First-principles data

[PBEsol] TaNb3O8 in Cmmm: density of states within about 0.4 eV of the Fermi energy = 0.468 states/eV per atom
[PET-OMat-S (machine-learned potential)] MgSiN2 in R3m, (11-20) surface, 4.6 Å film: surface energy γ = 1.29 J/m^2
[LDA] Mg₃ZnCd₄S₈ in Pm: ΔHf = -1.01 eV/atom
[PBE+D3(BJ)] SbNbS₄ in P-6m2, W(Nb) center, with 25% tungsten: lattice constant a = 3.397 angstrom, c lattice constant = 12.08 angstrom, average nearest-neighbor distance at the 6-coordinate dopant site = 2.444 angstrom, lattice volume change on a per-atom basis = -0.573 %
[PBEsol] AuCuSn₂ (11-20) in P-3m1, thickness t = 4.2 Å: density of states within about 0.2 eV of the Fermi energy = 0.499 states/eV per atom
[PBE] VTa₂NbO₈ in Cmm2, neutral Nb(Ta) center (site 1 of 2), 24-atom cell, chemical potentials of the pure elements: formation enthalpy = 0.46 eV
[PBE+D3(BJ)] vulcanite (CuTe) in Pmmn, sheet, 2 layers: nearest-neighbor distance averaged over all atoms = 2.588 angstrom, z_max − z_min of the atomic positions = 10.68 angstrom, average spacing between neighboring layers = 6.777 angstrom
[r²SCAN] FeB-type TiSi in Pnma, (100) surface, 6.5 Å film (remark: doubtful: it includes the strain energy of another functional's geometry): surface energy γ = 2.40 J/m^2
[PBE] NiFe (110) in P4mm, thickness t = 5.3 Å: surface energy γ = 2.32 J/m^2
[PET-OMat-S (machine-learned potential)] ordered Sn₀.₅Ge₀.₅ (100) in C2/m, thickness t = 5.4 Å: surface energy γ = 0.28 J/m^2
[RPBE+D3] BiSb₃Te₆ in Pm, 2D form, 1-layer: EA = 4.10 eV
[PBE] ordered Sc₀.₅Al₀.₅N (11-20) in P3m1, thickness t = 8.4 Å: surface energy γ = 1.40 J/m^2
[PET-OMat-S (machine-learned potential)] HfZr₂N₃ in P-3m1, Nb(Hf) center, sublattice concentration 1/4: energy of substitution = 1.63 eV
[SCAN] ferroelectric lithium tantalate in R3c, neutral Liᵢ center, 40-atom simulation cell: theoretical largest eigenvalue gap in the neighborhood of the Fermi level = 3.901 eV, theoretical energy separation between the highest filled and lowest empty states = 0.000 eV; vs experiment: undoped LiTaO3 (R3c): band gap = 4.64 eV (optical absorption edge)
[SCAN] ordered WSe₁.₅Te₀.₅ in P3m1, neutral V(Te) center, 24-atom simulation cell: theoretical largest eigenvalue gap in the neighborhood of the Fermi level = 0.699 eV, theoretical energy separation between the highest filled and lowest empty states = 0.699 eV
[PBEsol] YAgAu₃In in R3m (remark: doubtful: it includes the strain energy of another functional's geometry): energy of mixing ΔE_mix (reference states: YAg₄In and YAu₄In, both in space group F-43m) = -22.04 meV per atom
[LDA] NbP in Imm2, Si substituting for P (site 1 of 2), under +0.75% of biaxial strain in the (100) plane, 1 in 18 (remark: doubtful: it includes the strain energy of another functional's geometry): energy of substitution = 1.56 eV
[PBEsol] ScBN₂ in Pmc2₁: electron effective mass m* = 0.91 m₀
[PBE+D3(BJ)] HfTaS₂Se₂ in Pm: lattice constant a = 5.922 angstrom, length of lattice vector b = 3.503 angstrom, c lattice constant = 6.095 angstrom, volumetric mass density = 7.637 g/cm^3, nearest-neighbor distance averaged over all atoms = 2.527 angstrom, ∠(a, c) of the conventional cell = 90.16 deg
[PBE] B20 nickel monosilicide in P2₁3: density of states within about 0.2 eV of the Fermi energy = 0.336 states/eV per atom
[PBEsol] CoFe (001) in P2/c, thickness t = 8.0 Å: nearest-neighbor distance averaged over all atoms = 2.335 angstrom, separation of the film's two opposite outermost atomic planes = 6.664 angstrom, shortest interatomic distance d_min = 2.265 angstrom
[r²SCAN+D3(BJ)-ATM] rock-salt TaC in Fm-3m: B0 = 346 GPa; vs experiment: bulk modulus = 283 GPa (rock salt, single crystal, from measured single-crystal elastic constants)
[PBEsol] Sn₂GeSiO₈ in C2: ΔHf = -1.79 eV/atom
[PBEsol] HfSiC₂ in R3m, Ta(Hf) center, sublattice concentration 1/7: net magnetic moment of the simulation cell (spin only) = 0.915 μ_B, maximum local spin moment = 0.086 μ_B
[PBE] NiTi₂ (111) in Fm-3m, thickness t = 10.1 Å: surface energy γ = 1.41 J/m^2
[PBEsol] PbCdTe₂ in R-3m: density of states within about 0.2 eV of the Fermi energy = 0.137 states/eV per atom, average band velocity magnitude at EF = 5.376 10⁵ m/s, G_VRH = 20.85 GPa, polycrystalline Young's modulus (Hill) = 54.82 GPa, single-crystal elastic constant C11 = 75.13 GPa, single-crystal elastic constant C12 = 34.54 GPa
[PBEsol] NbPt2 in Immm, (010) surface, 5.9 Å film: theoretical energy gap = 0.00 eV
[PBE+D3(BJ)] ordered AlSe₀.₅S₀.₅ in R3m, 2D form, 2-layer slab (remark: doubtful): EA = 4.03 eV
[r²SCAN] Ti₃N₂ in R-3c, C(N) center, with 12.5% carbon: density of states within about 0.4 eV of the Fermi energy = 0.530 states/eV per atom
[PET-OMat-S (machine-learned potential)] rock-salt YBi in Fm-3m: average volume per atom = 31.9 Å3/atom
[PBE+D3(BJ)] Nb2Se3SBr4 in Cm: directional harmonic mean hole mass ⟨1/mh*⟩⁻¹ = 1.632 m₀, G_VRH = 16.09 GPa, polycrystalline Young's modulus (Hill) = 40.21 GPa, highest phonon frequency at q = 0 for the cell used in the calculation = 457.8 1/cm, energy of mixing ΔE_mix (reference states: NbSe₂Br₂ and NbS₂Br₂, both in space group C2/m) = 4.448 meV per atom, VRH Poisson's ratio = 0.250
[PBEsol] In₂Ga₂PAs₃ (010) in Cm, thickness t = 4.1 Å: nearest-neighbor distance averaged over all atoms = 2.413 angstrom, separation of the film's two opposite outermost atomic planes = 2.850 angstrom, shortest interatomic distance d_min = 2.289 angstrom